Calculated properties

[SevenNet-l3i5 (machine-learned potential)] AgInS2 (Aem2): V/N = 25.5 Å³ per atom [expt.: AgInS2 (R-3m): volume 19.76 Å³/atom (diffraction)]
[optB86b-vdW] N2NbZr (Imma, orthorhombic) (remark: doubtful: it includes the strain energy of another functional's geometry): formation enthalpy = -1.55 eV/atom
[DFT-PBE] ordered Hf0.25Zr0.5Ti0.25O2 (Amm2, orthorhombic): formation enthalpy = -3.24 eV/atom
[DFT-PBEsol] ordered Ga0.5Al0.5 (R-3m, rhombohedral), (10-10) plane strained biaxially by +1.5%: V/N = 16.9 Å³ per atom
[DFT-r2SCAN] 10H-SZn, (0001) plane strained biaxially by -0.8%: lattice strain Δd/d_0 of the (0001) planes = 0.505 %
[DFT (LDA)] ZrTi3O8 (Cmmm), +4.5% shear strain between [100] and [010]: direction-averaged hole mass m_h (harmonic mean) = 3.403 m0, elastic strain energy = 2.730 meV/atom, shear stress component = 1.877 GPa
[DFT-r2SCAN] Al3As2P (Imm2, orthorhombic): computed bandgap energy = 1.79 eV
[DFT-r2SCAN] B8 BaO, under biaxial strain of +1% in the (0001) plane, other dimensions fixed: elastic strain energy = 2.264 meV/atom, ⟨σ_∥⟩ (tension positive) = 1.728 GPa
[optB86b-vdW] Ge2Si (P-3m1): V/N = 22.1 Å³ per atom
[DFT-r2SCAN] ordered Ge0.75Sn0.25 (P-4m2, tetragonal): density of states within about 0.2 eV of the Fermi energy = 0.032 states/eV per atom, VRH shear modulus G = 41.95 GPa, isotropic Young's modulus in the Voigt–Reuss–Hill (VRH) scheme = 102.2 GPa, C11 = 119.9 GPa, C12 = 20.10 GPa, C13 = 40.18 GPa
[GFN1-xTB (tight binding)] AlAs3GaIn (Cm, monoclinic), uniaxial [001] strain of +0.5%: elastic strain energy = 0.076 meV/atom, uniaxial stress (tension positive) = 0.204 GPa
[DFT-PBE] CrPb3Rh3Sn2 (Fmmm, orthorhombic): formation enthalpy = -0.11 eV/atom